{"formula": "InAl₃As₄", "sg": "P4̄3m, #215", "xc": "HSE06@PBE", "calculated band-gap energy [eV]": 1.88}
{"formula": "Ti₂CaBaO₆", "sg": "P4/mmm, #123", "case": "+0.5% strain applied along the [110] axis", "xc": "r2SCAN", "remark": "doubtful", "directionally averaged hole effective mass (harmonic mean) [mₑ]": 1.216}
{"formula": "TlLi", "sg": "Fd3̄m, #227", "case": "in the LiCd lattice", "xc": "LDA", "average DOS within approximately ±0.2 eV of the Fermi level [states/eV per atom]": 0.165}
{"formula": "AuCoNbY", "sg": "Amm2, #38", "case": "uniaxial [001] strain of +1.5%, laterally clamped", "xc": "LDA", "average DOS within approximately ±0.2 eV of the Fermi level [states/eV per atom]": 0.535, "mean Fermi velocity ⟨vF⟩ [10⁵ m/s]": 3.415}
{"formula": "Pt₃ZrSi₃Ge", "sg": "Pm, #6", "case": "biaxially strained by +2% in the (001) plane, cell otherwise fixed", "xc": "LAK", "average DOS within approximately ±0.2 eV of the Fermi level [states/eV per atom]": 0.402}
{"formula": "InMo₃S₃", "sg": "P6₃/m, #176", "xc": "LDA", "formation energy [eV/atom]": -0.63}
{"formula": "MnP-type WP", "sg": "Pnma", "case": "+0.75% biaxial strain in the (001) plane", "xc": "PBE", "atomic volume [Å3/atom]": 14.8, "experiment": "unstrained WP (Pnma): volume = 14.39 Å³/atom (diffraction)"}
{"formula": "In₄PO₄Cl", "sg": "C2/m, #12", "xc": "SevenNet-l3i5 (machine-learned potential)", "lowest zone-centre optic mode frequency (negative when imaginary) [cm-1]": -58.24}
{"formula": "NiTiSi₂", "sg": "P4/mmm, #123", "case": "+1.5% (001) biaxial strain", "xc": "PET-OMat-S (machine-learned potential)", "strain energy [meV/atom]": 3.624, "average of the two in-plane principal stresses (tension taken as positive) [GPa]": 2.859}
{"formula": "AuYH₂F₂", "sg": "R3m, #160", "xc": "PBE+D3(BJ)", "ρ_calc [g/cm3]": 5.860, "nearest-neighbor distance averaged over all atoms [angstrom]": 2.066, "unit-cell edge length a [angstrom]": 3.547, "lattice constant c [angstrom]": 25.43, "average distance from the Y site to its 7 nearest neighbors [angstrom]": 2.146}
{"formula": "Ni₂GeSi", "sg": "P2₁/m, #11", "xc": "PBE", "unit-cell edge length a [angstrom]": 5.294, "length of lattice vector b [angstrom]": 3.406, "lattice constant c [angstrom]": 5.762, "ρ_calc [g/cm3]": 6.973, "nearest-neighbor distance averaged over all atoms [angstrom]": 2.317, "angle β between the conventional lattice vectors a and c [degrees]": 90.04}
{"formula": "CaAl2HfO6", "sg": "R32", "xc": "AM05", "calculated band-gap energy [eV]": 3.88}